We ran DFT (PBE) on ordered Hf0.75Ti0.25N (Pm-3m, #221) and found that its isotropic Poisson ratio (VRH) is 0.245, its polycrystalline P-wave velocity is 6.428 km/s, its transverse elastic wave velocity in the polycrystal is 3.735 km/s and its Debye temperature from elastic constants is 552.7 K.
We ran r2SCAN meta-GGA on zinc-blende Si0.5Ge0.5 (F-43m, #216) and found that its isotropic Poisson ratio (VRH) is 0.205, its estimated Vickers hardness (empirical correlation) is 9.532 GPa, its polycrystalline P-wave velocity is 6.601 km/s, its transverse elastic wave velocity in the polycrystal is 4.020 km/s and its Debye temperature from elastic constants is 476.1 K.
We ran rSCAN on Si and found that its isotropic Poisson ratio (VRH) is 0.211, its estimated Vickers hardness (empirical correlation) is 10.53 GPa, its polycrystalline P-wave velocity is 9.047 km/s, its transverse elastic wave velocity in the polycrystal is 5.478 km/s and its Debye temperature from elastic constants is 663.2 K. Experimentally, it has a Poisson's ratio of 0.22 (298 K), a Vickers hardness of 12 GPa, a longitudinal speed of sound of 9 km/s (anisotropic), a transverse speed of sound of 5.34 km/s and a Debye temperature of 625 K (diamond, mean value).
When cubic TiPbO3 is calculated with DFT (PBEsol), the isotropic Poisson ratio (VRH) is 0.278, the polycrystalline P-wave velocity is 6.210 km/s, the transverse elastic wave velocity in the polycrystal is 3.442 km/s and the Debye temperature from elastic constants is 497.8 K. Measurements on TiPbO3 (tetragonal perovskite, P4mm) find a Poisson's ratio of 0.2. Measurements on TiPbO3 (P4mm) find a Debye temperature of 337 K (polycrystal, calorimetric, specific heat).
We ran r2SCAN meta-GGA on cubic perovskite BaNbO3 (Pm-3m) and found that its isotropic Poisson ratio (VRH) is 0.277, its polycrystalline P-wave velocity is 6.849 km/s, its transverse elastic wave velocity in the polycrystal is 3.801 km/s and its Debye temperature from elastic constants is 525.7 K.
When GaSb is calculated with PBEsol+D3(BJ), the isotropic Poisson ratio (VRH) is 0.259, the estimated Vickers hardness (empirical correlation) is 4.937 GPa, the polycrystalline P-wave velocity is 4.176 km/s, the transverse elastic wave velocity in the polycrystal is 2.383 km/s and the Debye temperature from elastic constants is 260.9 K. When it is measured, the Poisson's ratio is 0.248 (isotropic average of measured elastic constants), the microindentation hardness is 4.48 GPa, the longitudinal speed of sound is 4.26 km/s (298 K), the transverse speed of sound is 2.52 km/s and the Debye temperature is 265 K.
When rock-salt HfC (Fm-3m) is calculated with AM05, the isotropic Poisson ratio (VRH) is 0.198, the polycrystalline P-wave velocity is 6.327 km/s, the transverse elastic wave velocity in the polycrystal is 3.883 km/s and the Debye temperature from elastic constants is 554.2 K. Experiment gives it a Poisson's ratio of 0.18 (298 K) and a Debye temperature of 549 K (NaCl type, calorimetric).
We ran DFT (PBEsol) on AlNaGe (F-43m, #216) and found that its isotropic Poisson ratio (VRH) is 0.217, its polycrystalline P-wave velocity is 5.365 km/s, its transverse elastic wave velocity in the polycrystal is 3.225 km/s and its Debye temperature from elastic constants is 384.8 K.
We ran optB88-vdW on ordered MgSe0.75S0.25 (Pm-3m, #221) and found that its isotropic Poisson ratio (VRH) is 0.207, its polycrystalline P-wave velocity is 5.778 km/s, its transverse elastic wave velocity in the polycrystal is 3.512 km/s and its Debye temperature from elastic constants is 423.0 K.
When cubic perovskite MgAgF3 (Pm-3m, #221) is calculated with r2SCAN meta-GGA, the isotropic Poisson ratio (VRH) is 0.294, the polycrystalline P-wave velocity is 5.438 km/s, the transverse elastic wave velocity in the polycrystal is 2.936 km/s and the Debye temperature from elastic constants is 427.6 K.
We ran DFT (PBE) on GaAs and found that its isotropic Poisson ratio (VRH) is 0.227, its estimated Vickers hardness (empirical correlation) is 6.104 GPa, its polycrystalline P-wave velocity is 4.754 km/s, its transverse elastic wave velocity in the polycrystal is 2.827 km/s and its Debye temperature from elastic constants is 324.2 K. Measurements on it find a Poisson's ratio of 0.24, a Knoop hardness of 750 kgf/mm², or 7.35 GPa (cubic, 298 K), a longitudinal speed of sound of 5.24 km/s, a transverse speed of sound of 3.35 km/s (single crystal, 300 K, piezoelectrically active shear mode) and a Debye temperature of 344 K (zincblende, 300 K).
We ran DFT-LDA on TiNi5 (F-43m) and found that its isotropic Poisson ratio (VRH) is 0.294, its polycrystalline P-wave velocity is 6.707 km/s, its transverse elastic wave velocity in the polycrystal is 3.622 km/s and its Debye temperature from elastic constants is 542.0 K.
We ran r2SCAN meta-GGA on Ge and found that its isotropic Poisson ratio (VRH) is 0.196, its estimated Vickers hardness (empirical correlation) is 8.168 GPa, its polycrystalline P-wave velocity is 5.210 km/s, its transverse elastic wave velocity in the polycrystal is 3.203 km/s and its Debye temperature from elastic constants is 370.7 K. When it is measured, the Poisson's ratio is 0.278 (close to -s12/s11, cube-axis value), the Knoop hardness is 800 kgf/mm² (diamond, 298 K), the longitudinal speed of sound is 5400 m/s, the transverse speed of sound is 3.1 km/s (293 K) and the Debye temperature is 370 K (diamond, 0 K).
When Ba2Si (Fm-3m, #225) is calculated with r2SCAN meta-GGA, the isotropic Poisson ratio (VRH) is 0.277, the polycrystalline P-wave velocity is 3.144 km/s, the transverse elastic wave velocity in the polycrystal is 1.746 km/s and the Debye temperature from elastic constants is 165.2 K.
We ran DFT (PBEsol) on antiperovskite SnSc3C and found that its isotropic Poisson ratio (VRH) is 0.183, its polycrystalline P-wave velocity is 6.813 km/s, its transverse elastic wave velocity in the polycrystal is 4.245 km/s and its Debye temperature from elastic constants is 531.7 K.
When ordered Cd0.75Zn0.25Se (P-43m, #215) is calculated with DFT-LDA, the isotropic Poisson ratio (VRH) is 0.374, the polycrystalline P-wave velocity is 3.898 km/s, the transverse elastic wave velocity in the polycrystal is 1.751 km/s and the Debye temperature from elastic constants is 198.3 K.
We ran DFT-LDA on Be2C (Fm-3m) and found that its isotropic Poisson ratio (VRH) is 0.086, its polycrystalline P-wave velocity is 14.63 km/s, its transverse elastic wave velocity in the polycrystal is 9.846 km/s and its Debye temperature from elastic constants is 1712 K. In experiments on it, the Poisson's ratio is 0.1.
When half-Heusler PdScSb (F-43m, #216) is calculated with DFT (PBE), the isotropic Poisson ratio (VRH) is 0.301, the polycrystalline P-wave velocity is 4.787 km/s, the transverse elastic wave velocity in the polycrystal is 2.553 km/s and the Debye temperature from elastic constants is 305.0 K.
We ran DFT (PBE) on GaEu3O (Pm-3m, #221) and found that its isotropic Poisson ratio (VRH) is 0.273, its polycrystalline P-wave velocity is 3.405 km/s, its transverse elastic wave velocity in the polycrystal is 1.903 km/s and its Debye temperature from elastic constants is 217.8 K.
We ran DFT (PBEsol) on WZnO4 (F-43m, #216) (at the lattice parameters of ZnTeO4) and found that its isotropic Poisson ratio (VRH) is 0.409, its polycrystalline P-wave velocity is 4.863 km/s, its transverse elastic wave velocity in the polycrystal is 1.909 km/s and its Debye temperature from elastic constants is 216.7 K.
We ran RPBE+D3 on GaLaLi2 (Fm-3m, #225) and found that its isotropic Poisson ratio (VRH) is 0.247, its polycrystalline P-wave velocity is 3.833 km/s, its transverse elastic wave velocity in the polycrystal is 2.223 km/s and its Debye temperature from elastic constants is 265.9 K.
When zinc-blende BiGa is calculated with RPBE+D3, the isotropic Poisson ratio (VRH) is 0.277, the polycrystalline P-wave velocity is 3.055 km/s, the transverse elastic wave velocity in the polycrystal is 1.697 km/s and the Debye temperature from elastic constants is 175.3 K.
We ran r2SCAN meta-GGA on WCs2Cl6 (Fm-3m, #225) (at the lattice parameters of Rb2WCl6) and found that its isotropic Poisson ratio (VRH) is 0.310, its polycrystalline P-wave velocity is 2.872 km/s, its transverse elastic wave velocity in the polycrystal is 1.508 km/s and its Debye temperature from elastic constants is 166.1 K.
We ran DFT (PBEsol) on MgO and found that its isotropic Poisson ratio (VRH) is 0.186, its polycrystalline P-wave velocity is 9.537 km/s, its transverse elastic wave velocity in the polycrystal is 5.921 km/s and its Debye temperature from elastic constants is 922.2 K. In the lab, it shows a Poisson's ratio of 0.18 (rock salt, 293 K), a longitudinal speed of sound of 9.692 km/s (periclase, 298 K, isotropic average from single crystal, ultrasonic interferometry), a transverse speed of sound of 6.03 km/s (295 K, Voigt-Reuss-Hill average of measured elastic constants) and a Debye temperature of 950 K (calorimetric, from low-temperature heat capacity).